Calculated properties

Q: What does r2SCAN+SOC give for zinc-blende GaP?
A: The theoretical widest gap near the Fermi level is 1.818 eV and the theoretical gap between filled and empty levels is 1.818 eV.
In experiments on it, the band gap is 2.35 eV (an indirect gap, at 1.3 K).

Task: estimate the r2SCAN+D3(BJ)-ATM result for a substitutional Te impurity at the Se site (next to 3 Cd and 1 Ga) in AgCd2GaS2Se2 (space group Cm) (1 in 8).
Answer: theoretical widest gap near the Fermi level 0.343 eV and theoretical gap between filled and empty levels 0.343 eV

Task: estimate the HISS result for YCuF6 (space group R-3) (remark: doubtful: it relaxed to a cell whose proportions differ from the given one's by over 8%).
Answer: theoretical widest gap near the Fermi level 5.196 eV, theoretical gap between filled and empty levels 5.023 eV and largest spin moment on one atom 1.413 μB

Task: estimate the rVV10 result for neutral interstitial S in AsS (space group P212121) (32-atom cell).
Answer: theoretical widest gap near the Fermi level 1.204 eV and theoretical gap between filled and empty levels 1.204 eV
In the lab, undoped AsS (realgar, P21/c) shows a band gap of 2.5 eV.

Q: What does DD-RSH-CAM give for a substitutional N impurity at the O site (site 4 of 5) in ScAlTiO5 (space group Cmc21) (1 in 30)?
A: The theoretical widest gap near the Fermi level is 3.869 eV, the theoretical gap between filled and empty levels is 3.869 eV, the net spin moment of the cell is 1 μB and the largest spin moment on one atom is 0.591 μB.

Task: estimate the HSE06 result for a sheet of Pt2S3Se.
Answer: theoretical widest gap near the Fermi level 2.433 eV and theoretical gap between filled and empty levels 2.433 eV

Q: What does r²SCAN give for Cs2KCuF6 (space group Fm-3m)?
A: The theoretical widest gap near the Fermi level is 4.952 eV and the theoretical gap between filled and empty levels is 2.152 eV.

Task: estimate the r2SCAN0 result for a substitutional Se impurity at the Te site (site 4 of 4) in TiGeTe4 (space group Cmc21) (1 in 24).
Answer: theoretical widest gap near the Fermi level 1.647 eV and theoretical gap between filled and empty levels 1.647 eV

Task: estimate the PBEsol+D3(BJ) result for a substitutional Au impurity at the Be site (site 1 of 2) in MgBe2Te3 (space group Cc) (1 in 12) (remark: doubtful: the moment doesn't fit the electron count, so bands are partly filled on this k-mesh).
Answer: theoretical widest gap near the Fermi level 1.679 eV and theoretical gap between filled and empty levels 0.000 eV

Q: What does HSE06 give for a substitutional Cd impurity at the Nb site (3-fold site) in Ba5Nb4O15 (space group P-3m1) (1 in 4) (remark: doubtful)?
A: The theoretical widest gap near the Fermi level is 2.002 eV.
Experiment gives undoped Ba5Nb4O15 (layered perovskite, P-3m1) a band gap of 3.85 eV.

Task: estimate the RS-DDH result for Al2Te2ClI (space group Cm).
Answer: theoretical widest gap near the Fermi level 3.222 eV and theoretical gap between filled and empty levels 3.222 eV

Task: estimate the PBEsol+D3 result for a substitutional Ge impurity at the Ga site in ZnGa2Se4 (space group P-42m) (1 in 8).
Answer: theoretical widest gap near the Fermi level 0.671 eV and theoretical gap between filled and empty levels 0.000 eV
In experiments on undoped ZnGa2Se4 (phase not stated), the band gap is 2.2 eV (298 K, approximate value).

Q: What does RS-DDH give for Bi substituting for Cd in Cu2CdSiS2Se2 (space group C2) (1 in 4) (remark: doubtful: the k-mesh, or the interpolation on it, may be too coarse)?
A: The theoretical widest gap near the Fermi level is 0.754 eV, the net spin moment of the cell is 0.500 μB and the largest spin moment on one atom is 0.140 μB.

Q: What does HSE06 give for Sb substituting for In in InS (space group Pnnm) (1 in 16)?
A: The theoretical widest gap near the Fermi level is 0.784 eV and the theoretical gap between filled and empty levels is 0.784 eV.
As measured, undoped InS (Pnnm) has a band gap of 1.9 eV (single crystal, 300 K, optical measurements).

Q: What does HSE06+D3(BJ) give for HfSn3S8 (space group Pm)?
A: The theoretical widest gap near the Fermi level is 1.091 eV and the theoretical gap between filled and empty levels is 1.091 eV.

Task: estimate the r2SCAN+D3(BJ) result for a substitutional As impurity at the Se site (site 3 of 3) in Ge2SSe3 (space group Cm) (8.33% As).
Answer: theoretical widest gap near the Fermi level 1.036 eV and theoretical gap between filled and empty levels 1.036 eV